With r2SCAN+rVV10, we obtain for a (31-1)-oriented Li6Ba2Mg surface (C2/m) a work function of 2.7 eV.
With r2SCAN, we obtain for a (211)-oriented CsCl-type YCu surface a work function of 3.1 eV.
With r2SCAN, we obtain for a (001)-oriented CaPt4Si2 surface (Pnma) a work function of 3.8 eV.
Calculations on the (100) surface of TiTe3 (P21/m) with r2SCAN+D4 yield a work function of 4.5 eV.
Calculations on the (021) surface of Th2Al3Si4 (Cmce) with r2SCAN yield a work function of 4.5 eV.
With r2SCAN, we obtain for the (10-11) surface of Y2Mn2Co15 (R-3m) a work function of 3.9 eV.
Calculations on a (112)-oriented La2Sb surface (I4/mmm) with r2SCAN yield a work function of 3.0 eV.
Calculations on a (001)-oriented CeCoSi surface (P4/nmm) with r2SCAN yield a work function of 2.2 eV.
With r2SCAN, we obtain for a (001)-oriented BaAl2Si2 surface (I4/mmm) a work function of 1.6 eV.
Calculations on a (205)-oriented FeCo4Ni8 surface (C2/m) with r2SCAN yield a work function of 4.7 eV.
Calculations on a (112)-oriented Pd4Cu3Sb surface (P4/mmm) with r2SCAN+rVV10 yield a work function of 4.9 eV.
With r2SCAN+rVV10, we obtain for a (10-11)-oriented hcp Hf surface a work function of 4.1 eV. In experiments on Hf (P63/mmc), the work function is 3.6 eV (Richardson value, thermionic emission).
With r2SCAN, we obtain for a (100)-oriented SrIrGa3 surface (Cmcm) a work function of 3.6 eV.
With r2SCAN, we obtain for a (201)-oriented Hf2Zr3N4 surface (C2/m) a work function of 3.1 eV.
Calculations on a (105)-oriented Re2Al surface (I4/mmm) with r2SCAN yield a work function of 4.6 eV.
With vdW-DF3-opt2, we obtain for a (0001)-oriented NbSe2 surface (P63/mmc) a work function of 5.8 eV. Experiment gives NbSe2 (P63/mmc) a work function of 5.9 eV.
Calculations on a (11-20)-oriented Zr2VAl3 surface (R-3m) with r2SCAN yield a work function of 4.2 eV.
With r2SCAN, we obtain for the (211) surface of Tm3InN (Pm-3m) a work function of 3.0 eV.
Calculations on a (10-10)-oriented Zr2SnC MAX phase surface with r2SCAN yield a work function of 3.7 eV.
With r2SCAN, we obtain for a (110)-oriented WMoSi4 surface (P4/mmm) a work function of 4.2 eV.
With r2SCAN, we obtain for the (01-15) surface of Hf2ZrC2 (R-3m) a work function of 3.7 eV.
With r2SCAN, we obtain for a (111)-oriented Ta3Al surface (Pm-3n) a work function of 4.0 eV.
With r2SCAN, we obtain for a (110)-oriented BaPtGe3 surface (I4mm) a work function of 3.6 eV.
Calculations on a (111)-oriented TaV5C3 surface (C2/m) with r2SCAN yield a work function of 4.3 eV.
With r2SCAN, we obtain for a (201)-oriented L10 CoPt surface a work function of 4.8 eV.
Calculations on the (110) surface of Ag26MgF27 (Fm-3m) with r2SCAN yield a work function of 5.0 eV.
With r2SCAN, we obtain for a (221)-oriented U3Ge surface (Pm-3m) a work function of 3.2 eV.
With r2SCAN, we obtain for a (110)-oriented Sr2As surface (I4/mmm) a work function of 2.0 eV.
Calculations on the (021) surface of Ba3O (Cmme) with r2SCAN yield a work function of 2.4 eV.
With r2SCAN, we obtain for a (201)-oriented V6OsSi surface (Pm-3) a work function of 4.5 eV.
With r2SCAN+rVV10, we obtain for a (211)-oriented B2 ScZn surface (Pm-3m) a work function of 3.6 eV.
Calculations on a (11-1)-oriented Tb2Ir2Si surface (C2/c) with r2SCAN yield a work function of 3.3 eV.